First-principles data

Cu₂ZnSnO₄ (space group P3̄m1) was studied in MACE-MPA-0 (machine-learned potential), where its lowest optical phonon frequency at Γ (imaginary shown as negative) equals 41.16 cm-1.
La₂LuAl₃O₉ (space group Cmmm) (pressure: 2.5 GPa) was studied in PBE, where its longest La–neighbour distance in the first coordination sphere equals 2.774 angstrom and its volumetric strain equals -1.232 %.
Within PBEsol, Cs3ZnBr5 (space group I4/mcm) (-4.5% biaxial strain in the (001) plane) is found to have a cell volume per atom of 36.2 Å³/atom.
Within r2SCAN+D4, 6H-CdI₂ (space group P3m1) (remark: doubtful: it includes the strain energy of another functional's geometry) is found to have an E − E(R3m) of -0.92 meV atom⁻¹.
A freestanding sheet of ordered Hf₀.₅Zr₀.₅SSe (under an in-plane biaxial strain of +2%) was studied in PET-OMat-S+D3(BJ) (machine-learned potential), where its strain energy per atom equals 8.230 meV atom⁻¹ and its average in-plane stress σ_2D (+ tensile, − compressive) equals 1.618 N/m.
argutite (GeO₂) (-0.75% uniaxial deformation along [110]) was studied in HSE06+D3(BJ), where its calculated direct band gap equals 3.104 eV. When unstrained GeO2 (rutile, P42/mnm) is measured, the band gap is 4.68 eV (10 K, optical absorption).
AlTlS₂ (space group P6₃/mmc) was studied in PBEsol, where its cell volume per atom equals 20.2 Å³/atom.
GeSi₃C₃Sn (space group P3m1) was studied in GFN1-xTB (tight binding), where its lowest optical phonon frequency at Γ (imaginary shown as negative) equals 46.85 cm-1.
Within LDA, Cd₂Bi₂Se₅ (space group P3̄m1) is found to have an E_f of -0.42 eV atom⁻¹.
Within PBEsol, LuGa₃O₆ (space group Cm) is found to have an average distance from the Lu site to its 6 nearest neighbors of 2.187 angstrom.
ZrO2 (space group P42/nmc) was studied in PET-MAD-S 1.6 (machine-learned potential), where its cell volume per atom equals 11.3 Å³/atom. As measured, ZrO2 (P42/nmc) has a volume of 11.16 Å³/atom (diffraction).
Within EAM (force field), Mg₂PtPd (space group Fm3̄m) (+0.5% uniaxial deformation along [111]) is found to have a strain energy per atom of 0.288 meV atom⁻¹ and a uniaxial normal stress (compression negative) of 1.037 GPa.
Pb3HfTi2O9 (space group Pmm2) was studied in HSE06, where its calculated direct band gap equals 3.562 eV.
Within r2SCAN, a freestanding sheet of TaS₂ (constrained to the TaSe₂ lattice) is found to have a vacuum work function of 5.15 eV.
Within PBEsol, Cu2InAlO4 (space group R-3m) (+1% uniaxial strain along [0001]) is found to have a cell volume per atom of 11.7 Å³/atom.
Within PBE, orthorhombic NiGe is found to have a cell volume per atom of 13.7 Å³/atom. Experimentally, NiGe (Pnma) has a volume of 13.40 Å³/atom (diffraction).